Computed values

Task: estimate the HSE result for Cu2S2SiTe2Zn (P1, no. 1).
Answer: calculated minimum direct band gap 2.10 eV

Task: estimate the HSE result for Ba2CaAs2 (Ibam).
Answer: calculated minimum direct band gap 1.14 eV

Task: estimate the HSE result for Ce5Hf2O12 (C2/m).
Answer: calculated minimum direct band gap 0.25 eV

Task: estimate the HSE result for O8Te3Zn2 (C2/c, no. 15).
Answer: calculated minimum direct band gap 4.74 eV

Q: What does HSE give for B2KO6Ta (Pmn2_1, no. 31)?
A: The calculated minimum direct band gap is 5.58 eV and the calculated band gap in the presence of spin-orbit coupling is 5.24 eV.

Q: What does HSE give for GaLuO3 (P6_3cm, no. 185)?
A: The calculated minimum direct band gap is 4.64 eV and the calculated band gap in the presence of spin-orbit coupling is 4.60 eV.

Q: What does HSE06+D3 give for NaS2Sb (C2/c, no. 15)?
A: The calculated minimum direct band gap is 1.19 eV, the calculated density is 3.90 g/cm^3 and the decomposition energy ΔEd (compound minus competing phases) is -61 meV/atom.
Measurements on NaS2Sb (alloy, Fm-3m) find a smallest direct gap of 2.0 eV (film, optical absorption). Measurements on NaS2Sb (β, NaCl type, high-temperature modification, Fm-3m) find a density of 3.54 g/cm³ (directly measured, not X-ray density).

Q: What does HSE give for AlIn2P3 (Imm2, no. 44)?
A: The calculated minimum direct band gap is 2.14 eV, the calculated band gap in the presence of spin-orbit coupling is 2.13 eV, the calculated density is 4.07 g/cm^3 and the decomposition energy ΔEd (compound minus competing phases) is 8 meV/atom.

Q: What does r2SCANh give for CaSnO3 (Pnma)?
A: The calculated minimum direct band gap is 4.29 eV, the calculated band gap in the presence of spin-orbit coupling is 4.18 eV, the calculated density is 5.60 g/cm^3 and the decomposition energy ΔEd (compound minus competing phases) is -28 meV/atom.
Experiment gives it a band gap of 4.6 eV (powder, diffuse reflectance) and a density of 5.572 g/cm³ (perovskite type, X-ray cell volume).

Q: What does HSE give for Ga2SeSi (I-42d, no. 122)?
A: The calculated minimum direct band gap is 1.78 eV, the calculated band gap in the presence of spin-orbit coupling is 1.65 eV, the calculated density is 4.38 g/cm^3 and the decomposition energy ΔEd (compound minus competing phases) is 43 meV/atom.

Task: estimate the HSE result for CdIn4P4S (R3m, no. 160).
Answer: calculated minimum direct band gap 1.30 eV and calculated band gap in the presence of spin-orbit coupling 1.26 eV

Task: estimate the r2SCAN+U result for NiO3Sn (R-3, no. 148).
Answer: calculated minimum direct band gap 2.46 eV and calculated band gap in the presence of spin-orbit coupling 2.43 eV

Q: What does r²SCAN give for SSi (Pnma, no. 62)?
A: The calculated minimum direct band gap is 1.18 eV.

Q: What does HSE give for sinoite (N2OSi2)?
A: The calculated minimum direct band gap is 6.70 eV.

Task: estimate the HSEsol result for GeTe3 (P21/c).
Answer: calculated minimum direct band gap 0.81 eV, calculated band gap in the presence of spin-orbit coupling 0.59 eV, calculated density 5.50 g/cm^3 and decomposition energy ΔEd (compound minus competing phases) 52 meV/atom

Task: estimate the HSE result for wurtzite-derived N3PZn2.
Answer: calculated minimum direct band gap 5.02 eV

Q: What does HSE give for F6LiSrV (P-31c, no. 163)?
A: The calculated minimum direct band gap is 3.72 eV.

Q: What does HSE give for IrO4Sr (C2/c, no. 15)?
A: The calculated minimum direct band gap is 1.92 eV and the calculated band gap in the presence of spin-orbit coupling is 1.88 eV.

Q: What does HSE give for AsCuGeS (R3m, no. 160)?
A: The calculated minimum direct band gap is 0.39 eV.

Task: estimate the HSE result for stannite CuInS4Zn2.
Answer: calculated minimum direct band gap 2.06 eV, calculated density 4.38 g/cm^3 and decomposition energy ΔEd (compound minus competing phases) 3 meV/atom

Q: What does HSE give for Ag6O7Si2 (P2/c, no. 13)?
A: The calculated minimum direct band gap is 1.76 eV.

Task: estimate the r²SCAN result for Mg5SeS4 (I4/mmm).
Answer: calculated minimum direct band gap 3.36 eV and calculated band gap in the presence of spin-orbit coupling 3.15 eV

Q: What does HSE give for O5SrV2 (Pmmn, no. 59)?
A: The calculated minimum direct band gap is 3.33 eV and the calculated band gap in the presence of spin-orbit coupling is 3.27 eV.

Task: estimate the HSE result for Cs2GaLi3O4 (Ibam, no. 72).
Answer: calculated minimum direct band gap 5.53 eV, calculated band gap in the presence of spin-orbit coupling 5.50 eV, calculated density 4.68 g/cm^3 and decomposition energy ΔEd (compound minus competing phases) -18 meV/atom